According to LDA, the (110) surface of cubic BP (film thickness 6.4 Å) has an ionization potential of 5.9 eV.

As measured, GeS0.5Se0.5 (alloy, Pnma) has an ionisation energy of 5.6 eV (XPS). According to HSE06@PBE, a sheet of ordered GeS0.5Se0.5 (space group P21/m) (4-layer slab) has an ionization potential of 5.0 eV.

According to PBE+D3, the (11-20) surface of AlAsPTl (space group P3m1) (film thickness 4.1 Å) has an ionization potential of 5.6 eV.

At the HSE06@PBE level, the (110) surface of 3C-SiC (space group F-43m) (12.3 Å film, hydrogen-capped) shows an ionization potential of 5.7 eV.

According to PBEsol, the (11-20) surface of NiSeTe (space group P3m1) (film thickness 3.7 Å) has an ionization potential of 4.4 eV.

According to PBE, the (10-10) surface of Mg2ZnO3 (space group P-3m1) (5.2 Å film) has an ionization potential of 5.7 eV.

At the PBEsol level, the (010) surface of GeSnO4 (space group Cmmm) (13.3 Å film) shows an ionization potential of 7.7 eV.

As measured, AlN (P63mc) has an ionisation energy of 9.5 eV (air-exposed epitaxial film, unchanged after sputter and anneal, synchrotron ARUPS). According to PBE+D3, the (10-10) surface of 2H-AlN (film thickness 13.5 Å) has an ionization potential of 5.6 eV.

Measurements on O2Si (amorphous) find an ionisation energy of 9.4 eV. At the PBEsol level, the (001) surface of α-cristobalite O2Si (space group P43212) (film thickness 15.5 Å) shows an ionization potential of 7.9 eV.

At the PBEsol level, the (11-20) surface of C4PbSi3 (space group P3m1) (film thickness 6.5 Å) shows an ionization potential of 4.5 eV.

According to PBE+rVV10L, a sheet of hafnium zirconium sulfide Hf2ZrS6 (space group C2/m) (2-layer slab) has an ionization potential of 6.4 eV.

At the PBE0@PBE level, a sheet of CdI2-type HfS2 (number of layers: 1) shows an ionization potential of 7.3 eV.

According to LDA, a (110) film of zinc sulfide ZnS (ca. 10 Å thick, outermost sulfur exchanged for selenium) has an ionization potential of 5.9 eV.

At the HSE06@PBE level, a sheet of HgO4S (space group Pmn21) (number of layers: 1) shows an ionization potential of 8.7 eV.

At the PBEsol level, the (100) surface of InScO3 (space group C2/m) (17.2 Å film) shows an ionization potential of 6.2 eV.

At the PBE+D3(BJ) level, the (11-20) surface of ordered HgSe0.5Te0.5 (space group P3m1) (film thickness 4.4 Å) shows an ionization potential of 5.2 eV.

At the LDA level, the (110) surface of Pb5S4Se (space group I4/mmm) (11.8 Å film) shows an ionization potential of 4.6 eV.

According to PBE+D3(BJ), a sheet of Ga3SeS2 (space group C2/m) (2 layers) has an ionization potential of 5.8 eV.

According to PBEsol, the (11-20) surface of ordered Sn0.25Si0.25Ge0.5 (space group P3m1) (6.2 Å slab, dangling bonds saturated with H) has an ionization potential of 5.0 eV.

At the PBE level, the (100) surface of K5Ca2Bi3 (space group I4/mmm) (11.3 Å film) shows an ionization potential of 2.6 eV.

At the PBE level, the (11-20) surface of C2HfSi (space group R3m) (film thickness 5.0 Å) shows an ionization potential of 3.7 eV.

Measurements on the (111) surface of Cu2O (Pn-3m) find an ionisation energy of 5.78 eV ((111) face, 90 K, 6 eV laser photoemission). At the r2SCAN level, the (111) surface of cuprite Cu2O (film thickness 9.8 Å) shows an ionization potential of 4.8 eV.

According to LDA, a sheet of ordered InSe0.5S0.5 (space group Pm) (2-layer slab) has an ionization potential of 6.0 eV.

At the revPBE+U level, the (110) surface of γ-BrCu (film thickness 7.9 Å) (remark: doubtful: the cells may differ in a second way, such as a distortion that only some of them made, so their differences needn't come from the stated change) shows an ionization potential of 5.8 eV.

Experimentally, MoS2 (2H monolayer, P63/mmc) has an ionisation energy of 6.02 eV (monolayer, UPS). At the PBEsol level, a sheet of rhombohedral MoS2 (2-layer slab) (remark: doubtful) shows an ionization potential of 5.5 eV.

At the PBE level, a sheet of Bi3SbTe6 shows an ionization potential of 5.1 eV.

According to PBEsol, the (11-20) surface of PtSTe (space group P3m1) (3.8 Å film) has an ionization potential of 4.6 eV.

According to HSE06@PBE, the (100) surface of CN4Si2 (space group Aea2) (film thickness 13.8 Å) has an ionization potential of 7.5 eV.

According to AM05, a sheet of aluminum indium gallium selenide Al5InGa2Se8 (remark: doubtful) has an ionization potential of 5.7 eV.

According to HSE06@PBE, the (010) surface of HfO7SiY2 (space group Cm) (film thickness 13.8 Å) has an ionization potential of 6.9 eV.

When GaSe (P-6m2) is measured, the ionisation energy is 5.4 eV (ultraviolet photoemission in ultrahigh vacuum). At the PBE+D3(BJ) level, a sheet of epsilon-GaSe (3-layer slab) shows an ionization potential of 5.3 eV.

At the HSE06@PBE level, the (010) surface of ordered In0.5Ga0.5N (space group Cm) (film thickness 6.7 Å) shows an ionization potential of 6.2 eV.